Within r²SCAN, Pd2Ag5 (C2/m) is found to have a shear modulus of 38.2 GPa, an elastic modulus of 104 GPa, a Poisson coefficient of 0.36, a ρ of 10.8 g/cm3, a bulk modulus of 124 GPa and a universal elastic anisotropy (AU) of 1.3. Within r²SCAN, SrAu4Bi (F-43m) is found to have a shear modulus of 25.0 GPa, an elastic modulus of 68.9 GPa, a Poisson coefficient of 0.38, a ρ of 13.6 g/cm3, a bulk modulus of 93.5 GPa and a universal elastic anisotropy (AU) of 0.05. Within r²SCAN, Ca4Ga2N (#141) is found to have a shear modulus of 35.5 GPa, an elastic modulus of 85.9 GPa, a Poisson coefficient of 0.21, a ρ of 3.24 g/cm3, a bulk modulus of 49.0 GPa and a universal elastic anisotropy (AU) of 0.13. Within r²SCAN, ThB12H12 (#9) is found to have a shear modulus of 8.3 GPa, an elastic modulus of 20.8 GPa, a Poisson coefficient of 0.25, a ρ of 2.52 g/cm3, a bulk modulus of 12.6 GPa and a universal elastic anisotropy (AU) of 2.3. Fe4P3 (C2/m) was studied in r²SCAN, where its shear modulus equals 99.5 GPa, its elastic modulus equals 249 GPa, its Poisson coefficient equals 0.25, its ρ equals 6.42 g/cm3, its bulk modulus equals 164 GPa and its universal elastic anisotropy (AU) equals 0.49. Experiment gives Gd2O2S (P-3m1) a density of 7.34 g/cm³. hexagonal gadox (#164) was studied in r²SCAN, where its shear modulus equals 65.7 GPa, its elastic modulus equals 167 GPa, its Poisson coefficient equals 0.27, its ρ equals 7.33 g/cm3, its bulk modulus equals 121 GPa and its universal elastic anisotropy (AU) equals 0.10. TaRhIrPd (Pmmm) was studied in r²SCAN, where its shear modulus equals 143 GPa, its elastic modulus equals 368 GPa, its Poisson coefficient equals 0.29, its ρ equals 16.3 g/cm3, its bulk modulus equals 286 GPa and its universal elastic anisotropy (AU) equals 0.33. Within r2SCAN+U+rVV10, FeC2O4·2H2O (#15) is found to have a shear modulus of 15.9 GPa, an elastic modulus of 41.3 GPa, a Poisson coefficient of 0.30, a ρ of 2.52 g/cm3, a bulk modulus of 20.2 GPa and a universal elastic anisotropy (AU) of 6.9. Within r²SCAN, CaIr2GeSi (#107) is found to have a shear modulus of 87.9 GPa, an elastic modulus of 218 GPa, a Poisson coefficient of 0.24, a ρ of 10.1 g/cm3, a bulk modulus of 138 GPa and a universal elastic anisotropy (AU) of 0.23. PdAu4Zn (#12) was studied in r²SCAN, where its shear modulus equals 29.8 GPa, its elastic modulus equals 84.0 GPa, its Poisson coefficient equals 0.41, its ρ equals 16.2 g/cm3, its bulk modulus equals 155 GPa and its universal elastic anisotropy (AU) equals 1.6. Ta8Nb3W2 (#2) was studied in r²SCAN, where its shear modulus equals 65.1 GPa, its elastic modulus equals 177 GPa, its Poisson coefficient equals 0.36, its ρ equals 15.2 g/cm3, its bulk modulus equals 209 GPa and its universal elastic anisotropy (AU) equals 0.07. Measurements on Ba2NiTeO6 (12-layer polytype, R-3m) find a bulk modulus of 102 GPa (powder, synchrotron XRD in diamond anvil cell). Within r2SCAN+U, Ba2NiTeO6 (#225) is found to have a shear modulus of 77.4 GPa, an elastic modulus of 195 GPa, a Poisson coefficient of 0.26, a ρ of 6.91 g/cm3, a bulk modulus of 135 GPa and a universal elastic anisotropy (AU) of 0.31. IrTe6Br3 (#167) was studied in r2SCAN+rVV10, where its shear modulus equals 9.9 GPa, its elastic modulus equals 26.1 GPa, its Poisson coefficient equals 0.32, its ρ equals 6.42 g/cm3, its bulk modulus equals 23.3 GPa and its universal elastic anisotropy (AU) equals 4.1. In experiments on Am (P63/mmc), the density is 13.67 g/cm³ (hc (double hexagonal close-packed)) and the bulk modulus is 30 GPa. Within r²SCAN, americium (#194) is found to have a shear modulus of 13.7 GPa, an elastic modulus of 34.2 GPa, a Poisson coefficient of 0.25, a ρ of 12 g/cm3, a bulk modulus of 22.7 GPa and a universal elastic anisotropy (AU) of 0.32. Within r²SCAN, Mg4Pt5Sn6 (#160) is found to have a shear modulus of 35.2 GPa, an elastic modulus of 94.9 GPa, a Poisson coefficient of 0.35, a ρ of 9.35 g/cm3, a bulk modulus of 103 GPa and a universal elastic anisotropy (AU) of 0.01. Within r²SCAN, Sr2Pd2Pt2P3 (I-4m2) is found to have a shear modulus of 49.0 GPa, an elastic modulus of 129 GPa, a Poisson coefficient of 0.32, a ρ of 8.50 g/cm3, a bulk modulus of 118 GPa and a universal elastic anisotropy (AU) of 0.06. ordered ZrSe0.5S1.5 (#12) was studied in r2SCAN+rVV10, where its shear modulus equals 18.1 GPa, its elastic modulus equals 46.1 GPa, its Poisson coefficient equals 0.27, its ρ equals 4.09 g/cm3, its bulk modulus equals 25.5 GPa and its universal elastic anisotropy (AU) equals 14. HfAu2Zn (#225) was studied in r²SCAN, where its shear modulus equals 21.4 GPa, its elastic modulus equals 61.2 GPa, its Poisson coefficient equals 0.43, its ρ equals 15.2 g/cm3, its bulk modulus equals 154 GPa and its universal elastic anisotropy (AU) equals 5.7. Sr2Pd4ZnAs3 (#115) was studied in r²SCAN, where its shear modulus equals 29.0 GPa, its elastic modulus equals 78.9 GPa, its Poisson coefficient equals 0.36, its ρ equals 7.52 g/cm3, its bulk modulus equals 93.0 GPa and its universal elastic anisotropy (AU) equals 0.77. Within r2SCAN+rVV10, Y2BiSb (#166) is found to have a shear modulus of 38.9 GPa, an elastic modulus of 96.7 GPa, a Poisson coefficient of 0.24, a ρ of 6.96 g/cm3, a bulk modulus of 63.0 GPa and a universal elastic anisotropy (AU) of 1.1. Within r2SCAN+rVV10, Cs4RuO4 (C2/m) is found to have a shear modulus of 13.2 GPa, an elastic modulus of 34.9 GPa, a Poisson coefficient of 0.32, a ρ of 5.41 g/cm3, a bulk modulus of 30.3 GPa and a universal elastic anisotropy (AU) of 1.2. BaSrPdO3 (#44) was studied in r²SCAN, where its shear modulus equals 52.7 GPa, its elastic modulus equals 135 GPa, its Poisson coefficient equals 0.28, its ρ equals 6.44 g/cm3, its bulk modulus equals 99.3 GPa and its universal elastic anisotropy (AU) equals 0.65. ScGaCr2O6 (#146) was studied in r2SCAN+U, where its shear modulus equals 106 GPa, its elastic modulus equals 274 GPa, its Poisson coefficient equals 0.29, its ρ equals 5.14 g/cm3, its bulk modulus equals 220 GPa and its universal elastic anisotropy (AU) equals 0.10. Within r²SCAN, Ca3Cu7Al2 (#166) is found to have a shear modulus of 30.5 GPa, an elastic modulus of 81.3 GPa, a Poisson coefficient of 0.33, a ρ of 5.19 g/cm3, a bulk modulus of 79.9 GPa and a universal elastic anisotropy (AU) of 0.59.